First-principles data

cubic GdCu$_6$O$_8$Cl in Fm-3m
functional: r2SCAN+U
remark: the magnetic order is undecided
total magnetic moment per atom: 0.19 μB per atom

GeSe2 in I-42d
functional: derived from AMSET without the carriers' screening of phonons (r2SCAN's bands fitted to HSE06's, with spin-orbit coupling), and from the phonons' Boltzmann equation (r2SCAN)
peak n-type ZT at 300 K with the calculated lattice thermal conductivity: 0.0453

triclinic Ca$_5$Ge$_3$O$_{11}$ in P-1
functional: r2SCANh
theoretical minimum vertical gap between the valence and conduction bands: 5.01 eV
ρ: 3.82 g/cc
energy relative to competing phases: 11 meV atom⁻¹

cubic AuCd$_3$(100) slab in Pm-3m
functional: r²SCAN
workfunction: 3.75 eV

monoclinic NaYAs$_4$O$_{12}$ in C2/c
functional: r2SCAN+rVV10
ΔE$_f$: -1.81 eV/atom

Hf4C3N in R-3m
functional: r²SCAN
total magnetic moment per atom: 0.00 μB per atom

tetragonal NdOCl in P4/nmm
functional: AMSET (on r2SCAN's bands)
electron mobility (μ$_e$) in the PD: 26.3 cm²/Vs
mobility μ$_p$ of holes in the photodiode material: 1.9 cm²/Vs

orthorhombic Sr$_2$Fe$_2$O$_5$ in Ima2
functional: r2SCAN+U+rVV10, with HSE06's ε∞
maximum electromechanical coupling coefficient k_t²: 0.8 %
g$_{33}$,max: 25.5 mV m/N
(e$_{31}$,f²/ε)_max: 3.8 GPa
k²_max (thickness-shear mode): 2.5 %

rhombohedral BiInTe$_2$(10-14) slab in R-3m
functional: r²SCAN
surface energy: 0.23 J/m²

monoclinic Tl$_3$S$_2$ in P2$_1$
functional: HSE06
theoretical minimum vertical gap between the valence and conduction bands: 1.79 eV

rhombohedral La$_4$Ni$_2$InB$_6$ in R-3m
functional: r2SCAN, with independent particles
imaginary refractive index k of the film at 248 nm: 2.25
film refractive index at 248 nm: 1.84

monoclinic Sb$_2$I$_2$F$_{11}$(111) slab in C2
functional: r2SCAN+rVV10
surface energy: 0.15 J/m²

orthorhombic Ac$_2$Hg$_5$ in Cmcm
functional: r²SCAN
ω$_p$,mid/ω$_p$,max (principal values): 1
integrated solar absorptance A$_{sol}$ of an optically flat surface: 34 %
luminous transmittance in daylight (10 nm film): 26 %
plasmonic figure of merit −ε′/ε″ at 633 nm: 0.59
633 nm reflectivity: 65 %
absolute reflectance anisotropy between polarizations at 633 nm: 11 points

tetragonal Mn$_6$RuRh in P4/mmm
functional: r2SCAN+DMFT at 600 K with a fixed double counting
relative resistivity variation (assumed scattering rate 1/τ → 0.1/τ): 4 %
thermoelectric power factor S²σ of the paramagnetic phase at 600 K from DMFT: 0.0 μW/(cm K²)
paramagnetic DMFT electronic thermal conductivity at 600 K: 13.0 W m-1 K-1

orthorhombic CaIn$_2$O$_4$ in Pnma
functional: r²SCAN
total magnetic moment per atom: 0.00 μB per atom

orthorhombic Ca$_2$Si$_3$ in Cmcm
functional: r²SCAN
transport spin polarization (negative if minority spins dominate): 0.00 %
minimum plasma frequency over all directions: 1.97 eV
highest Drude plasma frequency along any direction: 5.38 eV
electron mean free path–resistivity product λρ_0: 20.9 10⁻¹⁶ Ω m²
best-axis ρλ product: 9.7 10⁻¹⁶ Ω m²
highest ρλ among the transport axes: 65.7 10⁻¹⁶ Ω m²

orthorhombic BaLaCuTe$_3$(101) slab in Pnma
functional: r²SCAN
surface energy: 0.38 J/m²

triclinic RbSb$_2$Se$_4$ in P-1
functional: r2SCAN+rVV10
ΔE$_f$: -0.59 eV/atom

monoclinic Sc$_6$Ni$_2$N in P2$_1$/c
functional: linear response in r2SCAN
λ$_{ep}$ (r2SCAN): 0.88

3C-GaP
functional: a model fitted to full electron-phonon transport (PBEsol, on bands fitted to HSE06's, with spin-orbit coupling)
maximum power factor S²σ with holes as carriers: 25 μW/(cm K²)

monoclinic HoAgGa in C2/m
functional: r²SCAN
bulk modulus K: 86 GPa

tetragonal AgHg$_2$InTe$_4$ in I-42m
functional: r2SCAN+rVV10
phonon mean free path at which the normalized cumulative κ$_L$ reaches 0.5 (BTE with r2SCAN, T = 300 K): 12.1 nm
relative weight of four-phonon processes in the scattering of heat-conducting phonons at 300 K (r2SCAN Boltzmann transport): 42.7 %

monoclinic Ag$_2$CdSiSe$_3$S in Pc
functional: r²SCAN
V/N: 24.9 A^3/atom

tetragonal Ag$_5$B$_3$ in I4/mcm
functional: r2SCAN, from the Fermi surface
average plasma frequency ω$_p$: 3.32 eV

trigonal CoAs$_2$O$_6$ in P-31m
functional: HSE06
phonon mean free path at 50% cumulative lattice thermal conductivity at 300 K (BTE, HSE06): 41.0 nm
relative contribution of four-phonon processes to the scattering of heat-carrying modes at 300 K, from the Boltzmann transport equation with HSE06: 6.0 %

tetragonal Ho$_4$PdZn$_3$ in P4/mmm
functional: r²SCAN
shear modulus G: 36 GPa
modulus of elasticity in tension: 94 GPa

tetragonal Mg$_4$MnSe$_5$ in I-4
functional: HSE06, on the structure from r2SCAN+rVV10
electronic dielectric constant: 4.44

monoclinic LiSrCu in C2/m
functional: r²SCAN
ρ: 3.25 g/cc
energy relative to competing phases: 44 meV atom⁻¹
crystal binding energy relative to isolated atoms: 2.43 eV/atom
DOS at the Fermi level: 0.55 per eV per atom

trigonal MnTi$_2$S$_6$ in P-3m1
functional: r²SCAN
remark: the magnetic order is undecided
total magnetic moment per atom: 0.33 μB per atom

monoclinic VReO$_4$ in C2/m
functional: r²SCAN
total magnetic moment per atom: 0.00 μB per atom

Zr2TlC in P63/mmc
functional: r²SCAN
ρ(300 K): 14.8 uOhm cm

NdFe3(BO3)4 in R32
functional: r2SCAN+U
V/N: 10.2 A^3/atom
experiment: volume 10.07 Å³/atom (diffraction)